Simulation summary

r2SCAN+D3(BJ) predicts that γ-GaSe has an energy relative to the P63/mmc structure of -0.20 meV/atom.
DSH gives K2TlCl3 (Immm) a calculated smallest direct gap of 6.642 eV.
r2SCAN+D3(BJ) predicts that TiGeSi2O8 (Immm) (-0.8% biaxial strain in the (001) plane) has a lowest optical phonon at the zone centre (negative if imaginary) of 126.3 cm⁻¹, a mean electronic relative permittivity of 4.334 and a long-wavelength refractive index (mean over directions) of 2.082.
DFT (PBEsol) predicts that triclinic TeS (P1) has a volume of 26.1 Å³ per atom.
DFT (PBEsol) gives rhombohedral Ba<sub>3</sub>Sc<sub>4</sub>O<sub>9</sub> (R-3) (remark: doubtful) a mean electron effective mass of 0.83 electron masses.
hybrid DFT (HSE06) predicts that rhombohedral NaFeS<sub>3</sub> (R-3) (+2% biaxial strain in the (0001) plane, other dimensions held) has a calculated band gap of 0.00 eV.
DFT (r2SCAN) predicts that hexagonal Mo<sub>4</sub>AlSnC<sub>2</sub> (P-6m2) (on the lattice of Nb4AlSnC2) has a density of states within about 0.2 eV of the Fermi level of 0.718 states/eV per atom.
MACE-MPA-0 (machine-learned potential) predicts that BaSr2Cu6Al3 (C2/m) has a bulk modulus of 46 GPa.
rVV10 gives hexagonal PbZnSSe (P6<sub>3</sub>mc) (at 1 GPa) a volume of 25.8 Å³ per atom.
optB88-vdW predicts that MnCo (Pmma) (+0.5% biaxial strain in the (001) plane) has a volume of 10.4 Å³ per atom.
DFT (r2SCAN) predicts that tetragonal RbScO<sub>2</sub> (P4/nmm) has a formation energy of -2.95 eV per atom.
SCAN0 predicts that tetragonal Zn<sub>2</sub>GeTe<sub>4</sub> (I-42m) has a calculated band gap of 2.09 eV.
DFT (PBEsol) gives rhombohedral Sc<sub>2</sub>InAl<sub>2</sub>N<sub>5</sub> (R-3m) (-3.6% biaxial strain in the (0001) plane) a calculated smallest direct gap of 1.297 eV.
rSCAN predicts that tetragonal Sr<sub>2</sub>PtZn (P4/mmm) (remark: doubtful) has a mean Fermi velocity of 5.699 10⁵ m/s.
MS-B86bl predicts that cubic VOs (Pm-3m) has a density of states within about 0.2 eV of the Fermi level of 1.314 states/eV per atom and a mean Fermi velocity of 3.772 10⁵ m/s.
DFT (LDA) predicts that trigonal Sn<sub>2</sub>P<sub>2</sub>Te<sub>5</sub> (P-3m1) has a volume of 26.5 Å³ per atom.
AM05 gives K2NaNbO8 (I-42m) a formation energy of -1.53 eV per atom.
DFT (r2SCAN) gives monoclinic Hg<sub>6</sub>SSe<sub>2</sub>Te<sub>3</sub> (Pm) a volume of 31.7 Å³ per atom.
DFT (LDA) predicts that hexagonal ZrSSe (P6<sub>3</sub>mc) has an energy relative to the P3m1 structure of 9.16 meV/atom.
DFT (PBEsol) predicts that Y3GaInN5 (Imm2) (remark: doubtful) has a mean electronic relative permittivity of 10.95 and a long-wavelength refractive index (mean over directions) of 3.309.
rev-vdW-DF2 gives tetragonal Rb<sub>2</sub>CdF<sub>2</sub>I<sub>2</sub> (I4/mmm) (-1.5% biaxial strain in the (001) plane, other dimensions held) an energy relative to the unstrained cell of 2.853 meV/atom and a mean in-plane stress, positive in tension of -1.110 GPa.
hybrid DFT (HSE06) gives Zr2N2S (I4/mmm) a volume of 20.4 Å³ per atom. Measurements on Zr2N2S (P-3m1) find a volume of 14.43 Å³/atom (diffraction).
r2SCANh predicts that monoclinic NiC<sub>2</sub>N<sub>2</sub>S<sub>2</sub> (C2/m) has a net magnetic moment of 0.29 μB per atom.
DFT (r2SCAN) predicts that orthorhombic Ta<sub>2</sub>Ga<sub>5</sub>Co (C222) has a volume of 15.2 Å³ per atom.
PET-OMat-S (machine-learned potential) gives monoclinic CdAl<sub>2</sub>GeSbAs<sub>3</sub> (Cm) a formation energy of -0.20 eV per atom.
DFT (PBEsol) predicts that the barium strontium hafnium sulfide BaSrHf3S8 (Cm) has a transverse speed of sound in a polycrystal of 1.870 km/s and an elastic Debye temperature of 212.6 K.
DFT (r2SCAN) predicts that monoclinic In<sub>2</sub>PbBr<sub>2</sub>I<sub>2</sub> (C2/m) (+1.6% biaxial strain in the (100) plane) has a lattice constant a of 15.93 Å, a lattice constant b of 4.542 Å, a lattice constant c of 8.353 Å, a density of 5.086 g/cm³, a mean distance to the nearest neighbour of 3.183 Å and a shortest distance from Pb to its first shell of neighbours of 3.069 Å.
DFT (r2SCAN) gives tetragonal NiSi<sub>2</sub> (I4/mcm) a density of states within about 0.2 eV of the Fermi level of 0.249 states/eV per atom, a Drude plasma energy (mean over directions) of 5.241 eV, a Drude plasma energy (in the basal plane) of 5.505 eV, a Drude plasma energy (along c) of 4.670 eV, a resistivity times mean free path, ρλ (mean over directions) of 14.01 10⁻¹⁶ Ω m² and a resistivity times mean free path, ρλ (in the basal plane) of 12.90 10⁻¹⁶ Ω m². Measurements on NiSi2 (Fm-3m) find a plasma energy of 4.6 eV (Drude fit to optical constants). Measurements on NiSi2 (Fm-3m) find a plasma energy of 4.6 eV.
DFT (PBEsol) predicts that TiZrSSe3 (P3m1) (remark: doubtful: it includes the strain energy of another functional's geometry) has a formation energy of -1.29 eV per atom.
vdW-DF predicts that tetragonal BaMgAsBr (P4/nmm) (+2% biaxial strain in the (110) plane) (remark: without LO-TO splitting) has a highest zone-center phonon frequency of 264 cm⁻¹.
DFT (PBEsol) gives tetragonal YRu<sub>2</sub>GeSi (I4mm) (+1% biaxial strain in the (001) plane) (remark: without LO-TO splitting) a highest zone-center phonon frequency of 395 cm⁻¹.
hybrid DFT (HSE06) gives tetragonal ZrZnAl<sub>2</sub> (P4/mmm) (on the lattice of ZrAuAl2) a density of states within about 0.2 eV of the Fermi level of 0.202 states/eV per atom.